We ran GGA-PBEsol on α-quartz SiO2 (+2.4% biaxial strain in the (0001) plane) (remark: doubtful) and found that its hole mass (harmonic mean over directions) is 3.494 m_e.
We ran r²SCAN+rVV10 on CoRh2NiAl4 (I4mm) (remark: doubtful: it includes the strain energy of another functional's geometry) and found that its formation energy is -0.84 eV/atom.
We ran revPBE on HfZr4N5 (I4/m) (+2.4% biaxial strain in the (100) plane) and found that its density of states within about 0.2 eV of the Fermi level is 0.344 states/eV per atom, its energy relative to the unstrained cell is 20.16 meV/atom and its mean in-plane stress, positive in tension is 10.66 GPa.
When Mo3WSe8 (Pmm2) (+1.5% biaxial strain in the (010) plane, other dimensions held) is calculated with GFN1-xTB (tight binding), the electron effective mass is 0.99 m_e.
When beta-CoAl (+0.5% biaxial strain in the (001) plane) is calculated with DFT-LDA (remark: without LO-TO splitting), the highest zone-center phonon is 347 cm-1.
We ran PBE+U on CuMn5O8 (I-4m2) and found that its magnetic moment is 1.43 μB/atom.
When HfV3C4 (C2/m) is calculated with GGA-PBE, the formation energy is -0.55 eV/atom.
We ran GW (G₀W₀@PBE) on zinc-blende SnC and found that its computed band gap is 1.33 eV.
When HfAlC2 (R-3m) is calculated with r²SCAN, the density of states within about 0.2 eV of the Fermi level is 0.512 states/eV per atom and the mean Fermi velocity is 4.697 10⁵ m/s.
We ran GGA-PBE on FeCoB2 (P21/m) (+2% uniaxial strain along [100]) and found that its lattice constant a is 4.039 Å, its lattice constant b is 2.991 Å, its lattice constant c is 5.235 Å, its density is 7.163 g/cm³, its mean distance to the nearest neighbour is 1.962 Å and its shortest distance from B to its first shell of neighbours is 1.806 Å.
We ran GGA-PBE on CoNiB (Ima2) (-0.5% biaxial strain in the (001) plane) and found that its density of states within about 0.2 eV of the Fermi level is 1.059 states/eV per atom, its spin polarisation near the Fermi level is -39.02 %, its largest spin moment on one atom is 0.481 μB, its energy relative to the unstrained cell is 0.527 meV/atom and its mean in-plane stress, positive in tension is -1.986 GPa.
As measured, CeO2 (Fm-3m) has a volume of 13.19 Å³/atom (295 K, diffraction). When ceria (CeO2) (Fm-3m) is calculated with GGA-PBEsol, the volume is 13.1 Å³/atom.
In the lab, unstrained BaTiO3 (Pm-3m) shows a volume of 12.87 Å³/atom (diffraction). When cubic BaTiO3 (Pm-3m) (-1.2% biaxial strain in the (111) plane) is calculated with GGA-PBE, the volume is 12.9 Å³/atom.
When Ba2Hf2O5S (I4/mmm) (-0.75% uniaxial strain along [110]) is calculated with GGA-PBE, the volume is 16.4 Å³/atom.
When HfTaMo2 (P4/mmm) is calculated with revPBE, the formation energy is -0.07 eV/atom.
As measured, unstrained BN (F-43m) has a refractive index of 2.1 (300 K, infrared). As measured, unstrained BN (hexagonal layered (hBN), P63/mmc) has a size of the birefringence of 0.9 (single crystal, at 250 nm, optically negative, imaging spectroscopic ellipsometry). As measured, unstrained BN (zincblende, F-43m) has an electronic permittivity of 4.5. We ran GGA-PBE on cubic BN (+3% biaxial strain in the (111) plane, other dimensions held) and found that its lowest optical phonon at the zone centre (negative if imaginary) is 925.9 cm⁻¹, its mean electronic relative permittivity is 4.691, its long-wavelength refractive index (mean over directions) is 2.166 and its birefringence (extraordinary less ordinary index) is -0.046.
In the lab, unstrained SiC (4H, P63mc) shows a band gap of 3.25 eV (300 K). We ran r²SCAN on rock-salt SiC (Fm-3m) (+3% biaxial strain in the (001) plane) and found that its computed band gap is 0.00 eV.
We ran GGA-PBE on Zr5Al2C3 (R-3m) (-2.4% uniaxial strain along [0001], other dimensions held) and found that its density of states within about 0.2 eV of the Fermi level is 0.279 states/eV per atom.
When TiPO4 (Cmcm) (+1% biaxial strain in the (010) plane) is calculated with GGA-PBEsol, the energy relative to the unstrained cell is 1.499 meV/atom and the mean in-plane stress, positive in tension is 2.522 GPa.
We ran MACE-MPA-0 (machine-learned potential) on Sr2RuSnO6 (I4/m) (remark: without LO-TO splitting) and found that its highest zone-center phonon is 681 cm-1.
When KCoO2 (I-4) (+1.5% biaxial strain in the (001) plane, other dimensions held) is calculated with GGA-PBE, the computed band gap is 0.00 eV.
When ordered Ga0.5Al0.5N (Cm) (+2.4% biaxial strain in the (001) plane) is calculated with GGA-PBE, the electron effective mass is 0.22 m_e.
When a sheet of MoReSe4 is calculated with GGA-PBE, the density of states within about 0.2 eV of the Fermi level is 0.426 states/eV per atom.
When LiMgBi (P4/nmm) is calculated with optB88-vdW, the lowest optical phonon at the zone centre (negative if imaginary) is 50.72 cm⁻¹.
As measured, Zr0.5Ti0.5O2 (alloy, Pbcn) has a band gap of 3.65 eV (diffuse reflectance at room temperature). We ran GGA-PBE on ordered Zr0.5Ti0.5O2 (I-4m2) and found that its computed band gap is 2.23 eV.
When Ca5HfMn4O15 (R-3m) is calculated with PBE+U, the magnetic moment is 0.00 μB/atom.
When Ba2CuCo2O5 (Immm) is calculated with r²SCAN, the magnetic moment is 0.00 μB/atom.
We ran GFN1-xTB (tight binding) on SnSiGe2 (R-3m) (+0.75% biaxial strain in the (0001) plane) and found that its energy relative to the unstrained cell is 0.854 meV/atom and its mean in-plane stress, positive in tension is 0.748 GPa.
Measurements on Ni3Fe (Pm-3m) find a = 3.54 Å (L1_2). We ran GGA-PBEsol on awaruite (Ni3Fe) and found that its lattice constant a is 3.487 Å, its density is 9.087 g/cm³, its mean distance to the nearest neighbour is 2.465 Å, its shortest distance from Fe to its first shell of neighbours is 2.465 Å and its longest distance from Fe to its first shell of neighbours is 2.465 Å.
When Mg0.5Zn0.5O (alloy) is measured, the band gap is 4.5 eV (film, metastable solid solution). We ran GW (G₀W₀@PBE) on MgZnO2 (R3m) and found that its computed band gap is 3.22 eV.
In the lab, V2O5 (Pmmn) at ambient pressure shows a volume of 12.91 Å³/atom (diffraction). When shcherbinaite (V2O5) (at 2 GPa) is calculated with DFT-LDA, the volume is 11.4 Å³/atom.
We ran r²SCAN+D3(BJ) on In3GaSe4 (P3m1) and found that its bulk modulus is 28 GPa.